[GGA-PBEsol] beta-CuCNS [P63mc]: a-axis lattice constant = 3.762 Å, lattice constant c = 10.86 Å [measured: a = 3.85, c = 10.938 Å]
[LDA] Ni3Co2Si10 [I4/mmm]: mean density of states in a window of roughly ±0.4 eV centred on E_F = 0.184 states/eV per atom
[r2SCAN+rVV10] Ni4PdS8 [F-43m], (001) surface plane, slab thickness = 4.7 Å: electron affinity (EA) = 5.4 eV
[HSE] CoLa2Ba [R3m] (remark: doubtful: it includes the strain energy of another functional's geometry): E_form = 0.1 eV/atom
[GGA-PBEsol] Ag3Ni3TeO8 [C2/m] (remark: doubtful: the average over energy may be far from the value at the Fermi level itself, and can even change the other way): spin polarisation of the electronic states near the Fermi level = 78.44 %
[r²SCAN] InAlN2 [Pmn21], neutral N interstitial, 32-atom cell: maximum host-atom displacement Δr_max = 0.791 Å
[r²SCAN] TlI3 [Pnma], (001) surface plane, slab thickness = 9.6 Å: surface energy = 0.1 J/m2
[SevenNet-0 (machine-learned potential)] CuNi3Fe2 [P4/mmm]: atomic volume = 11 Å^3/atom